{"compound": "Al1 Ga3 O8 Ti1", "space_group": "Cm", "system": "at 10 GPa", "method": "r²SCAN", "ε_s": 24.3}
{"compound": "In1 P1 Sr1", "space_group": "P3m1", "method": "PBEsol", "remark": "doubtful", "ε_s": 17.3}
{"compound": "gallium monophosphide (GaP)", "space_group": "P42/mnm", "method": "r²SCAN", "ε_s": 10.8, "lab value": "GaP (zincblende, F-43m): static permittivity 11.1 (298 K)"}
{"compound": "Bi1 Br6 Cs1 Li2", "space_group": "R-3", "system": "+0.5% biaxial strain in the (10-10) plane", "method": "r²SCAN", "ε_s": 9.5}
{"compound": "F3 S1 Se2 Y3", "space_group": "R32", "method": "r²SCAN", "ε_s": 18.0}
{"compound": "barium yttrium tantalate (Ba2YTaO6)", "space_group": "C2/m", "method": "PBEsol", "ε_s": 38.3, "lab value": "Ba(Y0.5Ta0.5)O3 (alloy, Fm-3m): static permittivity 33 (ceramic, at microwave frequency)"}
{"compound": "Br4 I2 In1 Tl1 Zn1", "space_group": "C2", "method": "r²SCAN+D3(BJ)-ATM", "ε_s": 12.0}
{"compound": "Cu1 La3 Se7 Sn1", "space_group": "P63", "method": "PBEsol", "remark": "doubtful", "ε_s": 18.3}
{"compound": "Br4 Ca1 Cl2 Li2 Mg1", "space_group": "P1", "system": "+1% uniaxial strain along [010]", "method": "PBEsol", "ε_s": 8.9}
{"compound": "Al1 B1 P1 Sb1", "space_group": "P3m1", "method": "PBEsol", "remark": "doubtful", "ε_s": 11.7}
{"compound": "O3 S3 Sb1 Sc1 Zn2", "space_group": "P1", "method": "PBEsol", "remark": "doubtful", "ε_s": 20.1}
{"compound": "cubic BAs", "space_group": "F-43m", "system": "at 12 GPa", "method": "r²SCAN", "ε_s": 9.2}
{"compound": "Bi2 O1 Se2", "space_group": "Cmc21", "method": "PBEsol", "remark": "doubtful", "ε_s": 63.2}
{"compound": "Li2 Pb1 S3", "space_group": "Imm2", "method": "PBEsol", "remark": "doubtful", "ε_s": 10.4}
{"compound": "Al7 P1 Sb6", "space_group": "I-4m2", "method": "PBEsol", "remark": "doubtful", "ε_s": 13.2}
{"compound": "Ga2Al3P4As", "space_group": "Imm2", "system": "+2.4% biaxial strain in the (010) plane", "method": "PBEsol", "remark": "doubtful", "ε_s": 12.0}
{"compound": "LaLu3O6", "space_group": "Pmn21", "method": "r²SCAN", "ε_s": 25.2}
{"compound": "sphalerite zinc monoselenide", "system": "at 1 GPa", "method": "PBEsol", "remark": "doubtful", "ε_s": 10.1, "lab value": "ZnSe (F-43m) at ambient pressure: static permittivity 9.1 (unclamped)"}
{"compound": "RbNa2Sc3Te6", "space_group": "Cm", "method": "PBEsol", "remark": "doubtful", "ε_s": 19.6}
{"compound": "CsPbBr3", "space_group": "I4/mcm", "system": "-0.8% biaxial strain in the (110) plane", "method": "r²SCAN", "ε_s": 19.2, "lab value": "unstrained CsPbBr3 (Pnma): static permittivity 20.5 (MHz dielectric measurement)"}
{"compound": "Na2CdSnS4", "space_group": "I-4", "system": "+1.12% shear strain between [110] and [001]", "method": "r²SCAN", "ε_s": 7.2}
{"compound": "rock-salt CaO", "space_group": "Fm-3m", "system": "+1.6% uniaxial strain along [110], other dimensions held", "method": "r²SCAN", "ε_s": 14.8, "lab value": "unstrained CaO (Fm-3m): static permittivity 11.8 (283 K, dielectric measurement at 2 MHz)"}
{"compound": "Na2CdSSe", "space_group": "Cm", "method": "r²SCAN", "ε_s": 10.8}
{"compound": "Cs2RbAlF6", "space_group": "Fm-3m", "method": "PBEsol", "ε_s": 8.5}